FeRhCoSi (F-43m) was studied in PBEsol, where its formation energy per atom equals -0.37 eV per atom.
Within HSE06, B19 WIr (-2.25% biaxial strain in the (010) plane) is found to have a cell volume per atom of 14.3 Å^3/atom. In experiments on unstrained WIr (Pmma), the volume is 14.78 Å³/atom (diffraction).
scandium sesquiselenide (Immm, No. 71) was studied in PBEsol, where its cell volume per atom equals 23.5 Å^3/atom.
SrAl2C2 (P-3m1) (+1% biaxial strain in the (0001) plane, other dimensions held) was studied in LDA, where its computed Eg^dir equals 1.347 eV.
Within r2SCAN, zinc-blende aluminium arsenide is found to have an average lattice thermal conductivity at 300 K of 102.8 W/(m·K) and an isotopically pure lattice thermal conductivity κ_pure at 300 K, averaged over x, y and z of 102.8 W/(m·K). In experiments on it, the thermal conductivity is 80 W/(m K) (zincblende).
Within LDA, the sodium silver oxide NaAgO2 (C2/c, No. 15) (remark: doubtful) is found to have a conduction-band effective mass of 1.47 m0.
the lithium strontium antimonide LiSrSb (P4/nmm, No. 129) was studied in PBEsol (remark: without LO-TO splitting), where its highest optical phonon frequency at Γ equals 361 cm-1.
Within r2SCAN, Fe4Sn3 intermetallic (I4/mmm, No. 139) is found to have a cell volume per atom of 17.7 Å^3/atom.
the lithium lead antimonide Li4PbSb2 (R-3m, No. 166) was studied in DD-r2SCANH, where its computed bandgap equals 1.06 eV.
Within HSE12s, W6PtAl intermetallic (Pm-3, No. 200) (on the lattice of Nb6PtAl) is found to have a computed bandgap of 0.00 eV.
Ge8SSe3Te4 (R-3m, No. 166) was studied in PBEsol, where its elastic tensor component C44 equals 63.32 GPa, its Poisson's ratio (Voigt–Reuss–Hill average) equals 0.221, its isotropic aggregate VP equals 4.373 km/s, its transverse elastic wave velocity in the polycrystal equals 2.616 km/s and its θD from elastic constants equals 301.7 K.
Within GAM, BaO2 (Cmcm) (-2.4% uniaxial strain along [010]) is found to have a computed Eg^dir of 2.388 eV.
barium calcium tungsten oxide (C2/m, No. 12) was studied in r2SCAN (remark: without LO-TO splitting), where its highest optical phonon frequency at Γ equals 830 cm-1. As measured, Ba2CaWO6 (I4/m) has a highest zone-centre phonon of 834 cm⁻¹ (powder, Raman).
Within rev-vdW-DF2, beta-SrCN2 (R-3m) (at 2 GPa) is found to have a cell volume per atom of 16.9 Å^3/atom. Experimentally, SrCN2 (R-3m) at ambient pressure has a volume of 17.12 Å³/atom (293 K, diffraction).
Within HSE06, hexagonal Ni3Sn (+1.6% biaxial strain in the (10-10) plane) is found to have a min. optical phonon freq. at Γ (imag. as negative) of 98.17 cm-1.
Within PET-OMAD-S (machine-learned potential), the indium aluminum nitride InAl2N3 (P3m1, No. 156) (at 4.5 GPa) is found to have an average lattice thermal conductivity at 300 K of 80.88 W/(m·K), an in-plane (⊥ c) lattice thermal conductivity at 300 K of 101.4 W/(m·K), a lattice thermal conductivity κL along c at 300 K of 39.75 W/(m·K) and an isotopically pure lattice thermal conductivity κ_pure at 300 K, averaged over x, y and z of 81.34 W/(m·K).
Within HSE06, In2Ga5AlP8 (P3m1) is found to have a computed bandgap of 1.57 eV.
Within rigid-ion Morse (force field), the barium strontium oxide Ba2SrO3 (Immm, No. 71) (-1.5% uniaxial strain along [010]) is found to have a cell volume per atom of 19.3 Å^3/atom.
Ba2Sr2AsSbCl2 (P2/m, No. 10) was studied in PBEsol, where its cell volume per atom equals 34.6 Å^3/atom.
Na2Ca2AsP (P-4m2, No. 115) was studied in r2SCAN+D3(BJ) (remark: doubtful), where its conduction-band effective mass equals 0.64 m0.
Within HSE06, Cs2Rb3KAt6 (Cm, No. 8) is found to have an E_mix (ref. CsK2At3 and CsRb2At3, both P-3m1) of 0.870 meV per atom.
Ta3In intermetallic (P4/mmm, No. 123) (+0.8% uniaxial strain along [001]) was studied in r2SCAN, where its average lateral strain equals -0.240 %.
Within LDA, HfRhCuAl intermetallic (F-43m, No. 216) is found to have a cell volume per atom of 14.6 Å^3/atom.
TeAt (P-1) was studied in LDA (remark: doubtful: this method may have relaxed the cell to another structure than the given one; without LO-TO splitting), where its highest optical phonon frequency at Γ equals 149 cm-1.
Within HSE06, gallium sesquioxide (Ia-3, No. 206) is found to have a computed Eg^dir of 4.451 eV. Experimentally, Ga2O3 (β, C2/m) has a smallest direct gap of 4.9 eV (ARPES).
Within rVV10, HfWSe2Te2 (P3m1, No. 156) is found to have a formation energy per atom of -0.47 eV per atom.
Within Hartree-Fock, Hg2Zn3Se4Te (R3m, No. 160) (+0.5% biaxial strain in the (0001) plane) is found to have an E_strain of 0.473 meV per atom and a mean biaxial stress (tension positive) of 0.508 GPa.
zinc orthosilicate (Imma, No. 74) was studied in PBEsol, where its min. optical phonon freq. at Γ (imag. as negative) equals 95.92 cm-1.
LiOsCl6 (P-1) was studied in M08-SO, where its largest local spin magnetic moment μ_spin equals 2.534 μ_B.
Within PBEsol, Al4CN2O (I-42m, No. 121) is found to have a min. optical phonon freq. at Γ (imag. as negative) of 299.4 cm-1, an average lattice thermal conductivity at 300 K of 86.52 W/(m·K), an in-plane (⊥ c) lattice thermal conductivity at 300 K of 87.35 W/(m·K), a lattice thermal conductivity κL along c at 300 K of 84.87 W/(m·K) and an isotopically pure lattice thermal conductivity κ_pure at 300 K, averaged over x, y and z of 86.65 W/(m·K).
Within LDA, the cesium magnesium hydride Cs2MgH4 (I4/mmm, No. 139) is found to have a cell volume per atom of 17.6 Å^3/atom. In the lab, Cs2MgH4 (Pnma) shows a volume of 23.59 Å³/atom (diffraction).
HfSnPtSe6 (R3) (at 3 GPa) was studied in HSE12s, where its computed bandgap equals 0.89 eV.